When orthorhombic MnZnTiO4 in Imma, no. 74 (+1.5% axial strain in the [001] direction) is calculated with PBE, the volume is 11.4 Å³/atom.
We ran GFN1-xTB (tight binding) on orthorhombic ordered GaAs0.75Sb0.25 in Pmm2, no. 25 and found that its volume is 25.3 Å³/atom.
When monoclinic TiNb2TaC4 in P2/m, no. 10 is calculated with PET-MAD-S 1.6 (machine-learned potential), the volume is 11.0 Å³/atom.
When orthorhombic cadmium dichloride in Pnnm, no. 58 is calculated with PET-OMAD-S (machine-learned potential), the volume is 24.4 Å³/atom. In the lab, CdCl2 (R-3m) shows a volume of 24.94 Å³/atom (diffraction).
We ran PBEsol on Sc5C3N in P63mc and found that its volume is 15.3 Å³/atom.
We ran LDA on MgZnTe2 in P3m1 and found that its volume is 29.7 Å³/atom.
We ran PET-MAD-S 1.6 (machine-learned potential) on hexagonal ScV2N2Cl in P-6m2, no. 187 and found that its volume is 12.2 Å³/atom.
When trigonal AgSbOS in P3m1, no. 156 is calculated with PBEsol, the volume is 18.8 Å³/atom.